DFT results

| compound | symmetry | theory | result | experiment |
|---|---|---|---|---|
| Ba$_{2}$CdHgTe$_{4}$ | Pmn2$_{1}$, no. 31 | DFT-PBEsol | computed bandgap 0.89 eV | - |
| 2H-indium(III) arsenide | - | PBEsol0 | computed smallest valence-to-conduction band gap at the same k-point 0.971 eV | InAs (wurtzite, P63mc): band gap = 0.44 eV (nanostructure, 300 K, polarized photocurrent spectroscopy) |
| CdZn$_{3}$S$_{3}$Se | P3m1, no. 156 | DFT-PBE | computed bandgap 1.48 eV | - |
| B2 ScPt | Pm-3m | DFT-r2SCAN | cell volume per atom 17.8 Å3/atom | volume = 17.45 Å³/atom (diffraction) |